DFT results

crystal  space group  system  method  result  measured
PdS2F  C2221  -  SevenNet-0 (machine-learned potential)  lowest q = 0 optical phonon frequency ν<sub>opt</sub> (minus sign if imaginary) -74.78 cm⁻¹  -
Rb4AuI3  Cmmm  at 2 GPa  PBEsol  lowest q = 0 optical phonon frequency ν<sub>opt</sub> (minus sign if imaginary) 11.34 cm⁻¹; average ε<sub>∞</sub> 3.338; zero-frequency electronic refractive index (directional average) 1.827  -
AlYSc<sub>2</sub>N<sub>4</sub>  P3m1  -  PBEsol  lowest q = 0 optical phonon frequency ν<sub>opt</sub> (minus sign if imaginary) 133.8 cm⁻¹; average ε<sub>∞</sub> 6.803; zero-frequency electronic refractive index (directional average) 2.608  -
Al<sub>4</sub>Ga<sub>2</sub>NiY  P4/mmm  -  PBEsol  lowest q = 0 optical phonon frequency ν<sub>opt</sub> (minus sign if imaginary) 56.13 cm⁻¹  -
CuTi<sub>2</sub>Ge  P4/mmm  at the lattice parameters of Ti<sub>2</sub>CuSn  r2SCAN  lowest q = 0 optical phonon frequency ν<sub>opt</sub> (minus sign if imaginary) 99.58 cm⁻¹  -
Cd<sub>4</sub>S<sub>3</sub>Se  P-4m2  -  r2SCAN  lowest q = 0 optical phonon frequency ν<sub>opt</sub> (minus sign if imaginary) 40.39 cm⁻¹; average ε<sub>∞</sub> 5.753; zero-frequency electronic refractive index (directional average) 2.398  CdSe0.25S0.75 (alloy, P63mc): refractive index 2.32 (film, transmission)
BaNiBiO6  P312  -  r2SCAN  lowest q = 0 optical phonon frequency ν<sub>opt</sub> (minus sign if imaginary) 83.09 cm⁻¹  -
CaGeIn4O8  R3m  -  r2SCAN  lowest q = 0 optical phonon frequency ν<sub>opt</sub> (minus sign if imaginary) 92.62 cm⁻¹; average ε<sub>∞</sub> 4.620; zero-frequency electronic refractive index (directional average) 2.149  -
VTi<sub>3</sub>Zr<sub>2</sub>O<sub>2</sub>  Imm2  ε_[010] = -3.6%, uniaxial  PBEsol  lowest q = 0 optical phonon frequency ν<sub>opt</sub> (minus sign if imaginary) 147.5 cm⁻¹  -
Ir<sub>3</sub>Ru<sub>3</sub>MoW  Amm2  -  PET-OMAD-S (machine-learned potential)  lowest q = 0 optical phonon frequency ν<sub>opt</sub> (minus sign if imaginary) 105.3 cm⁻¹  -
CdNiYSi<sub>2</sub>  I-4m2  at the lattice parameters of YNiZnSi<sub>2</sub>  HSE06  lowest q = 0 optical phonon frequency ν<sub>opt</sub> (minus sign if imaginary) 126.5 cm⁻¹  -
AuLiBa<sub>2</sub>As<sub>2</sub>  P-6m2  (10-10)-plane biaxial strain: -1%  r2SCAN  lowest q = 0 optical phonon frequency ν<sub>opt</sub> (minus sign if imaginary) 65.22 cm⁻¹  -
Cr<sub>2</sub>Zr  Fd-3m  at the lattice parameters of TaCr<sub>2</sub>  SevenNet-l3i5 (machine-learned potential)  lowest q = 0 optical phonon frequency ν<sub>opt</sub> (minus sign if imaginary) 194.1 cm⁻¹  -
vanadium monoarsenide (VAs)  I4<sub>1</sub>md  -  PBEsol  lowest q = 0 optical phonon frequency ν<sub>opt</sub> (minus sign if imaginary) 161.8 cm⁻¹  -
Zn<sub>3</sub>Mg<sub>2</sub>S<sub>4</sub>Te  R3m  -  PBEsol  lowest q = 0 optical phonon frequency ν<sub>opt</sub> (minus sign if imaginary) 24.09 cm⁻¹  -
Li<sub>2</sub>SiTeO<sub>6</sub>  R3  -  PBEsol  lowest q = 0 optical phonon frequency ν<sub>opt</sub> (minus sign if imaginary) 207.0 cm⁻¹; average ε<sub>∞</sub> 3.476; zero-frequency electronic refractive index (directional average) 1.864; Δn (n<sub>e</sub> − n<sub>o</sub>) -0.217  -
MoAlGe  P3212  on the lattice of MoSiGe  MACE-MPA-0 (machine-learned potential)  lowest q = 0 optical phonon frequency ν<sub>opt</sub> (minus sign if imaginary) 105.4 cm⁻¹  -
Ru<sub>3</sub>Zr<sub>5</sub>  P4/mmm  at the lattice parameters of Ti<sub>5</sub>Ru<sub>3</sub>  PBEsol  lowest q = 0 optical phonon frequency ν<sub>opt</sub> (minus sign if imaginary) 87.33 cm⁻¹  -
LiNaSe  P4/nmm  -  LDA  lowest q = 0 optical phonon frequency ν<sub>opt</sub> (minus sign if imaginary) 101.9 cm⁻¹  -
Cu2InGaS4  I-4  -1.5% uniaxial strain along [110]  HSE06  lowest q = 0 optical phonon frequency ν<sub>opt</sub> (minus sign if imaginary) 74.37 cm⁻¹  -
AuPd  C2/m  -  PET-MAD-S 1.6 (machine-learned potential)  lowest q = 0 optical phonon frequency ν<sub>opt</sub> (minus sign if imaginary) 75.09 cm⁻¹  -
AlYCO  R-3m  -  PBEsol  lowest q = 0 optical phonon frequency ν<sub>opt</sub> (minus sign if imaginary) 105.7 cm⁻¹  -
ZnCd<sub>3</sub>Se<sub>3</sub>Te  Pm  -2.4% equibiaxial strain in (010), other strain components zero  PBEsol  lowest q = 0 optical phonon frequency ν<sub>opt</sub> (minus sign if imaginary) 27.81 cm⁻¹  -
AlInB<sub>2</sub>P<sub>4</sub>  Pmm2  at 10 GPa  HSE06  lowest q = 0 optical phonon frequency ν<sub>opt</sub> (minus sign if imaginary) 83.97 cm⁻¹  -